Computed values

compound, space group, system, method, remark, result, expt.
Ti3ZrO8, "C2/m, No. 12", at 3 GPa, GFN1-xTB (tight binding), -, volume 9.6 Å³ per atom, -
VBr2, P-3m1, -, LDA+U, not the ground state; doubtful, hole mass (harmonic mean over directions) 1.747 m_e, -
NaScF4 (sodium tetrafluoroscandate), "R-3m, No. 166", -, SCAN, -, volume 11.9 Å³ per atom, "NaScF4 (P31): volume 12.50 Å³/atom (293 K, diffraction)"
In2PAs, "R3m, No. 160", -, HSEsol, -, calculated smallest direct gap 0.458 eV, -
Sn8S2Se3Te3, "Pmm2, No. 25", -, HSE06@PBE, doubtful: the gap is so narrow that the bands may be crossed or inverted, calculated band gap 0.07 eV, -
GeSiO4, "Cmmm, No. 65", "+2.4% uniaxial strain along [100], other dimensions held", r2SCAN, -, lowest optical phonon at the zone centre (negative if imaginary) 204.9 cm⁻¹; mean electronic relative permittivity 3.647, -
Ta2CSi, "Pmc21, No. 26", -, optB88-vdW, -, density of states within about 0.2 eV of the Fermi level 0.332 states/eV per atom, -
AlIn3P2As2, "C2, No. 5", -, PBEsol0, -, calculated band gap 1.85 eV, -
NbOCl3, P-421m, -, r2SCAN+D3(BJ), doubtful, hole mass (harmonic mean over directions) 2.793 m_e, -
Zn3CdO4, "R3m, No. 160", on the lattice of MgZn3O4, r2SCAN, -, mean distance to the nearest neighbour 1.935 Å; mean distance from the Cd site to its 4 nearest neighbours 2.108 Å, -
SnSi3Ge4, "Pmm2, No. 25", -, r2SCAN, -, formation energy 0.05 eV per atom, -
TiHfN2, "P4/mmm, No. 123", at 4 GPa, PET-OMat-S (machine-learned potential), -, volume 10.6 Å³ per atom, -